First-principles data

[r2SCAN+D4] dehydroxylated pyrophyllite (Al₂Si₄O₁₁) (P1̄): volume = 12.8 Å³ per atom; vs experiment: volume 13.02 Å³/atom (diffraction)
[r²SCAN] CsRb₂As (Pmmn): volume = 39.4 Å³ per atom
[r2SCAN+rVV10] Rb₂Sc₂SnSe₅ (P2₁/m): volume = 30.2 Å³ per atom
[HSE] post-perovskite CaPtO₃: volume = 11.3 Å³ per atom; vs experiment: volume 11.40 Å³/atom (diffraction)
[r²SCAN] CuAl₂Si₄O₁₂ (C2): volume = 21.6 Å³ per atom
[GGA-PBE] TiNiP (Pnma): volume = 12.5 Å³ per atom
[r2SCAN+rVV10] Y₂BiO₃Br₃ (C2/m): volume = 20.4 Å³ per atom
[r²SCAN] Nb5Pd2B12 (Immm): volume = 9.5 Å³ per atom